First-principles data

When monoclinic GeIn$_{2}$Na$_{2}$Se$_{6}$ in No. 9 is calculated with HSE06, the calculated minimum direct band gap is 2.39 eV. In experiments on GeIn2Na2Se6 (Cc), the band gap is 2.47 eV (powder, UV-vis-NIR diffuse reflectance).

When the (101) facet of tetragonal Al$_{2}$LaPd$_{2}$ in No. 129 is calculated with r²SCAN, the work function Φ is 3.1 eV.

We ran perturbation theory (r2SCAN) on trigonal Cd$_{3}$STe$_{2}$ in No. 156 and found that its AMSET input high-frequency relative permittivity is 7.1.

When rhombohedral RbSb$_{2}$Sn$_{2}$ in No. 166 is calculated with r2SCAN+rVV10, the atomic volume is 34 A^3/atom.

We ran r2SCAN+rVV10 on wurtzite SeZn in No. 186 and found that its calculated electronic band gap is 1.9 eV. Experimentally, it has a band gap of 2.8 eV (wurtzite, 300 K, direct).

We ran r²SCAN on L21 Cu$_{2}$InY and found that its enthalpy of formation is -0.4 eV/atom.

We ran r2SCAN+U on triclinic CuNiO$_{12}$V$_{4}$ in No. 2 (remark: without LO-TO splitting) and found that its highest-frequency Γ mode without LO–TO splitting is 971 cm^-1.

We ran r²SCAN on monoclinic Ag$_{3}$Al$_{5}$ in No. 8 and found that its net spin moment is 0.0 μ_B/atom.

When tetragonal AlTi$_{2}$Zn in No. 123 is calculated with r²SCAN, the density is 4.93 g cm⁻³, the E$_{compound}$ − E$_{competing}$ phases is 0 meV per atom, the cohesive energy (E$_{coh}$) is 3.96 eV/atom and the Fermi-level density of states is 0.45 per eV per atom.

We ran r²SCAN on Mg5(PO4)3F in P63/m and found that its enthalpy of formation is -2.9 eV/atom.

We ran PBEsol, for the best-conducting or the mean polarisation on monoclinic InTe$_{4}$Zr$_{2}$ in No. 10 (wavelength: 555, thickness: 200) (remark: above a zero of ε1 at 0.68 eV that is too damped to count) and found that its ħω_p of the lowest plasmon (most conductive polarisation or polarisation average) is 15.34 eV.

When triclinic CN$_{4}$O$_{2}$Rb in No. 2 is calculated with HSE06, the atomic volume is 17 A^3/atom.

When hexagonal Mn$_{6}$Si$_{6}$Tm in No. 191 is calculated with r²SCAN, the atomic volume is 13 A^3/atom.

We ran revTPSS on Ca2Ag5 in Ibam and found that its net spin moment is 0.0 μ_B/atom.

We ran perturbation theory (r2SCAN) on tetragonal Ag$_{2}$GeMgTe$_{4}$ in No. 121 and found that its AMSET input high-frequency relative permittivity is 10.3.

We ran Boltzmann equation in r2SCAN+U, with Sb's mass set to 52 on tetragonal CrO$_{4}$Sb in No. 109 (temperature: 300, mass of: Sb, mass: 52.0) (remark: without scattering by spins) and found that its b-axis κ$_{L}$ at 300 K (r2SCAN+U, phonon BTE, one element's mass altered) is 43.39 W m-1 K-1 and its κ$_{ph}$ ∥ c (300 K, phonon BTE, r2SCAN+U, mass of one atomic species changed) is 67.46 W m-1 K-1.

We ran r2SCAN+rVV10 on trigonal Ho$_{2}$O$_{2}$S in No. 164 (remark: 4f moments left out) and found that its net spin moment is 0.0 μ_B/atom.

When GaAlN2 in Pna21 (temperature: 300) is calculated with Boltzmann equation in r2SCAN, the isotropic average of the lattice thermal conductivity tensor at 300 K (Boltzmann transport, r2SCAN meta-GGA) is 108.20 W m-1 K-1, the lattice contribution to the thermal conductivity along the least conducting axis at 300 K, calculated by solving the BTE with the r²SCAN functional is 107.67 W m-1 K-1, the r2SCAN Boltzmann-transport lattice thermal conductivity anisotropy (highest/lowest direction) at 300 K is 1.01, the average frequency-normalised phonon linewidth at 300 K (Boltzmann transport, r2SCAN) is 0.31 % and the ratio of coherence conductivity κ$_{c}$ to total lattice thermal conductivity κ$_{L}$ at 300 K (BTE with the r2SCAN functional) is 0.14 %.

When orthorhombic AlLiO$_{4}$Ti in No. 74 is calculated with r²SCAN, the net spin moment is 0.0 μ_B/atom.

When MnFe2Co3 in P-3m1 is calculated with r2SCAN, for the best-conducting or the mean polarisation (remark: above a zero of ε1 at 0.96 eV that is too damped to count), the ħω_p of the lowest plasmon (most conductive polarisation or polarisation average) is 7.31 eV.

When orthorhombic Cu$_{2}$GeS$_{4}$Zn is calculated with r²SCAN, the density is 4.41 g cm⁻³, the E$_{compound}$ − E$_{competing}$ phases is 6 meV per atom and the cohesive energy (E$_{coh}$) is 3.68 eV/atom. Experiment gives Cu2GeS4Zn (Pmn21) a density of 4.34 g/cm³ (orthorhombic).

When the (0001) facet of hexagonal AsBBa$_{3}$O$_{3}$ in No. 194 is calculated with r2SCAN+rVV10 (remark: may be polar), the γ$_{surf}$ is 0.8 J m-2.

When orthorhombic Cu$_{6}$Zr$_{5}$ in No. 65 is calculated with r2SCAN, for the best-conducting or the mean polarisation (remark: above a zero of ε1 at 0.67 eV that is too damped to count), the ħω_p of the lowest plasmon (most conductive polarisation or polarisation average) is 14.66 eV.

When cubic Mg$_{2}$Si in No. 225 is calculated with Boltzmann equation in r2SCAN, the ratio of coherence conductivity κ$_{c}$ to total lattice thermal conductivity κ$_{L}$ at 300 K (BTE with the r2SCAN functional) is 1.04 %, the r2SCAN Boltzmann-transport lattice thermal conductivity anisotropy (highest/lowest direction) at 300 K is 1.00, the lattice contribution to the thermal conductivity along the least conducting axis at 300 K, calculated by solving the BTE with the r²SCAN functional is 12.43 W m-1 K-1, the average frequency-normalised phonon linewidth at 300 K (Boltzmann transport, r2SCAN) is 1.39 %, the isotropic average of the lattice thermal conductivity tensor at 300 K (Boltzmann transport, r2SCAN meta-GGA) is 12.43 W m-1 K-1 and the mean phonon thermal conductivity κ$_{ph}$ at 300 K and 50 nm grain size calculated with the r2SCAN functional is 7.2 W m-1 K-1. In experiments on it, the thermal conductivity is 8.75 W/(m K) (300 K, total thermal conductivity).

When the (11$\bar{2}$3) facet of rhombohedral HgIn$_{4}$P$_{4}$S in No. 160 is calculated with r²SCAN, the γ$_{surf}$ is 0.7 J m-2.

We ran r²SCAN on tetragonal AgGaGeS$_{4}$ in No. 82 and found that its modulus of rigidity (G) is 19 GPa and its Young modulus is 49 GPa.

We ran HSE06 on glaserite-type NaO$_{8}$Rb$_{3}$Ru$_{2}$ and found that its calculated electronic band gap is 2.6 eV.

When orthorhombic Bi$_{2}$In$_{6}$Mn in No. 38 is calculated with r2SCAN+rVV10, the net spin moment is 0.0 μ_B/atom.

We ran r²SCAN on the (10$\bar{1}$7) facet of rhombohedral C$_{3}$Mo$_{2}$Ta$_{2}$ in No. 166 and found that its γ$_{surf}$ is 1.9 J m-2.

We ran Boltzmann equation in r2SCAN on Sc2In4O9 in P-3c1 (temperature: 300) and found that its average κ$_{L}$ (r2SCAN, 300 K) is 10.0 W m-1 K-1, its lattice contribution to the thermal conductivity along the least conducting axis at 300 K, calculated by solving the BTE with the r²SCAN functional is 9.97 W m-1 K-1, its r2SCAN Boltzmann-transport lattice thermal conductivity anisotropy (highest/lowest direction) at 300 K is 1.02, its average frequency-normalised phonon linewidth at 300 K (Boltzmann transport, r2SCAN) is 1.77 % and its ratio of coherence conductivity κ$_{c}$ to total lattice thermal conductivity κ$_{L}$ at 300 K (BTE with the r2SCAN functional) is 5.35 %.

When orthorhombic NbSi in No. 63 is calculated with r²SCAN, the compression modulus is 196 GPa.

We ran r²SCAN on Zr2BS in P63/mmc and found that its atomic volume is 17 A^3/atom.